First-principles data

[HSE06@PBE] zinc-blende GaP [F-43m], (110) surface, 7.7 Å film: conduction band minimum below the vacuum level = 3.93 eV [experimental value: electron affinity = 3.74 eV ((110) face, photoemission ionisation energy less the band gap)]
[PET-OMat-S (machine-learned potential)] fluorite-type LaH2 [Fm-3m], neutral H interstitial, 48-atom cell, H-rich: formation energy = -0.46 eV
[DFT (PBEsol)] Ba3Au2 [R-3], neutral C interstitial, 30-atom cell: maximum host-atom displacement = 0.324 Å
[RPBE] RuCoNi (001) [No. 11], thickness t = 12.3 Å (remark: doubtful: it includes the strain energy of another functional's geometry): surface energy γ = 2.31 J m⁻²
[vdW-DF2] CoNiSi2 (001) [No. 4], thickness t = 13.3 Å (remark: doubtful: it includes the strain energy of another functional's geometry): surface energy γ = 0.61 J m⁻²
[DFT (PBEsol)] PdSbSe [P213], neutral Pd-on-Se antisite, 24-atom cell, from the pure elements: formation energy = 1.33 eV
[DFT-LDA] 3R-MoS2 [R3m], sheet, 1 layer: ionization energy = 6.16 eV [experimental value: MoS2 (2H monolayer, P63/mmc): ionisation energy = 6.02 eV (monolayer, UPS)]
[DFT-LDA] SnGeSe2 [No. 26], freestanding sheet, 1L (remark: doubtful): conduction band minimum below the vacuum level = 4.02 eV
[DFT-LDA] IrNiSi [No. 189]: electronic density of states near the Fermi level (within about 0.4 eV) = 0.536 states/eV per atom
[DFT (PBE)] w-boron nitride: average volume per atom = 6.0 Å³ per atom [experimental value: BN (F-43m): volume = 5.91 Å³/atom (diffraction)]
[DFT (PBEsol)] Pt2Sn3 [No. 194], neutral N interstitial defect (N_i), 30 atoms/cell: electronic density of states near the Fermi level (within about 0.4 eV) = 0.324 states/eV per atom
[r2SCAN+D3(BJ)] Ac3In [No. 194], neutral vacant In site (VIn), 24 atoms/cell: electronic density of states near the Fermi level (within about 0.4 eV) = 1.140 states/eV per atom
[DFT (PBEsol)] δ-HAlO2 [No. 31], neutral vacant H site (VH), pure-element reservoirs, 32-atom supercell: formation energy = 2.85 eV
[DFT (PBE)] CaMgRb2F6 [No. 225]: cell parameter a = 8.614 Å
[DFT (PBEsol)] CuPt-ordered InGaAs2 (11-20) [No. 160], thickness t = 8.4 Å: ionization energy = 4.98 eV
[DFT (PBE)] Ag2Cd (100) [No. 71], thickness t = 9.1 Å: surface energy γ = 0.77 J m⁻²
[DFT-LDA] InGa5P3As3 [No. 6], S replacing P (SP) (next to 3 Ga and 1 In), on 1 of 6 sublattice sites (remark: doubtful: it includes the strain energy of another functional's geometry): ΔE_sub = -0.07 eV
[DFT (PBE)] Ir2Co (100) [No. 71], thickness t = 6.7 Å: total magnetic moment per atom = 0.60 μB/atom
[rev-vdW-DF2] W3Ge2Si4 (010) [No. 42], thickness t = 20.8 Å: electron work function = 4.57 eV
[PBE+D3(BJ)] FePSe3 [R-3] (remark: doubtful): electronic density of states near the Fermi level (within about 0.2 eV) = 0.535 states/eV per atom
[DFT (PBEsol)] Hf7ZrCN7 [P1], neutral N vacancy (site 5 of 7), 32-atom cell, from the pure elements (remark: doubtful): formation energy = 3.60 eV
[DFT-LDA] InSc2N3 (11-20) [No. 156], thickness t = 6.9 Å: ionization energy = 4.37 eV
[MACE-MPA-0 (machine-learned potential)] orthorhombic lithium magnesium nitride, neutral Li-on-Mg antisite defect (LiMg), pure-element reservoirs, 24-atom supercell: formation energy = 1.11 eV
[DFT (PBEsol)] Mg7ZnO8 [No. 65], neutral Zn-on-Mg antisite defect (ZnMg) (site 4 of 4), 64 atoms/cell: computed largest spacing between adjacent energy levels near the Fermi level = 3.509 eV, computed gap between the highest occupied and lowest unoccupied levels = 3.509 eV